Computed values

Q: What does r²SCAN+rVV10 give for Ag2PbCdCl6 (R-3)?
A: The volume is 26.1 Å³/atom.

Q: What does r²SCAN+rVV10 give for Rb2HfS3 (Cmcm)?
A: The volume is 30.0 Å³/atom.

Task: estimate the r²SCAN result for La4IrSn8 (Pmm2).
Answer: volume 28.6 Å³/atom

Task: estimate the r²SCAN result for Bi6O8S (R-3).
Answer: volume 18.7 Å³/atom

Q: What does r²SCAN give for CoNi2Rh (I4/mmm)?
A: The volume is 11.6 Å³/atom.

Task: estimate the r²SCAN result for SrLaC4 (C2/m).
Answer: volume 17.9 Å³/atom

Q: What does r²SCAN+rVV10 give for Rb2HfBr2Cl4 (I4/mmm)?
A: The volume is 29.7 Å³/atom.

Task: estimate the r²SCAN result for Ca3Al2TiSi3O13F2 (P-1).
Answer: volume 11.0 Å³/atom

Q: What does r²SCAN give for CaRu2Ge2B (P4/mmm)?
A: The volume is 15.8 Å³/atom.

Q: What does r²SCAN+rVV10 give for SrZr2Se4 (Cmcm)?
A: The volume is 24.5 Å³/atom.

Task: estimate the r²SCAN result for AuSe2 (Pma2).
Answer: volume 23.8 Å³/atom

Q: What does r²SCAN give for SiO2 (silicon(IV) oxide) (Cmcm)?
A: The volume is 18.6 Å³/atom.
In the lab, SiO2 (P3121) shows a volume of 12.58 Å³/atom (diffraction).

Q: What does r²SCAN give for Mn4CoIrSi2 (P-4m2)?
A: The volume is 12.0 Å³/atom.

Q: What does r²SCAN+U+rVV10 give for Ag3MnCl7 (Cm)?
A: The volume is 24.2 Å³/atom.

Q: What does r²SCAN+rVV10 give for CaLa3Y2Se6 (C2/m)?
A: The volume is 26.1 Å³/atom.

Task: estimate the r²SCAN result for Hf2Se3 (P2_1/m).
Answer: volume 23.2 Å³/atom

Task: estimate the r²SCAN result for Pt3BBi (C2/m).
Answer: volume 16.4 Å³/atom

Q: What does r²SCAN+rVV10 give for HTeSe2 (C2/m)?
A: The volume is 24.3 Å³/atom.

Task: estimate the r²SCAN+rVV10 result for Y3Se4 (I4/mmm).
Answer: volume 26.4 Å³/atom

Q: What does r²SCAN+rVV10 give for RbLiNpCl6 (P-31c)?
A: The volume is 30.9 Å³/atom.

Task: estimate the r²SCAN+rVV10 result for C6H8N2O3 (P-1).
Answer: volume 9.0 Å³/atom

Q: What does r²SCAN+U give for Na2Np2O7 (sodium dineptunate) (P2_1/c)?
A: The volume is 14.4 Å³/atom.

Q: What does r²SCAN+U give for MgCoSn2V3(PO4)6 (P1)?
A: The volume is 12.7 Å³/atom.

Task: estimate the r²SCAN result for MgZr2Al (P4/mmm).
Answer: volume 20.9 Å³/atom

Task: estimate the r²SCAN result for NbNiRhCu (I-4m2).
Answer: volume 13.3 Å³/atom

Q: What does r²SCAN+rVV10 give for ZrIBr2 (Ama2)?
A: The volume is 33.5 Å³/atom.

Q: What does r²SCAN+U give for MgMn2(PO4)2F2 (P-1)?
A: The volume is 11.7 Å³/atom.

Task: estimate the r²SCAN+U result for HgCoPuO6 (P-31c).
Answer: volume 12.6 Å³/atom

Task: estimate the r²SCAN+rVV10 result for Cs2Pd3S4 (P6_3/mmc).
Answer: volume 27.2 Å³/atom
In the lab, Cs2Pd3S4 (C2/m) shows a volume of 25.94 Å³/atom (diffraction).

Q: What does r²SCAN give for LiRh3Si2 (P-3m1)?
A: The volume is 12.2 Å³/atom.

Q: What does r²SCAN give for Sr2Pd4GaGe3 (P-4m2)?
A: The volume is 19.8 Å³/atom.

Q: What does r²SCAN+U+rVV10 give for KPbMnBr5 (C2/c)?
A: The volume is 35.6 Å³/atom.